Computed values

Calculations on Ti2BiSb (space group No. 4) with HSE06 yield a volume per atom of 20.2 Å3/atom.
With r²SCAN, we obtain for Mg8Ru4Al3In (space group No. 44) a volume per atom of 17.9 Å3/atom.
Calculations on Cu8Ni4In3Sn (space group No. 107) with r²SCAN yield a volume per atom of 13.4 Å3/atom.
With SevenNet-l3i5 (machine-learned potential), we obtain for CuAu-type NbIr a volume per atom of 16.2 Å3/atom. When it is measured, the volume is 15.68 Å³/atom (diffraction).
With PBEsol, we obtain for Y3ScGa2Se6 (space group No. 8) a volume per atom of 23.1 Å3/atom.
With PBEsol, we obtain for FeSeO4 (space group No. 31) (remark: not the ground state) a volume per atom of 11.6 Å3/atom.
With PBEsol, we obtain for InGa2Al3Sb2P4 (space group P1) a volume per atom of 23.6 Å3/atom.
With PBEsol, we obtain for CuAlSeTe (space group No. 24) a volume per atom of 24.1 Å3/atom.
Calculations on W2Sn2Te3S5 (space group No. 1) with r2SCAN+rVV10 (remark: doubtful: the cells may differ in a second way, such as a distortion that only some of them made, so their differences needn't come from the stated change) yield a volume per atom of 24.6 Å3/atom.
With BEEF-vdW, we obtain for IrRhCo2Al4 (space group No. 123) a volume per atom of 12.8 Å3/atom.
Calculations on CoPtCu4 (space group No. 164) with EAM (force field) yield a volume per atom of 12.1 Å3/atom.
With PET-MAD-S 1.6+D3(BJ) (machine-learned potential), we obtain for K2SCl6 (space group Fm-3m) a volume per atom of 24.6 Å3/atom.
With r²SCAN, we obtain for HfTeH2 (space group R3m) a volume per atom of 13.8 Å3/atom.
With r²SCAN, we obtain for Ta2NbSe3 (space group No. 155) a volume per atom of 17.7 Å3/atom.
Calculations on Ga2Al2As3Sb (space group No. 35) with r²SCAN yield a volume per atom of 24.4 Å3/atom.
With r²SCAN, we obtain for Al2Si2S5O (space group Cm) a volume per atom of 17.6 Å3/atom.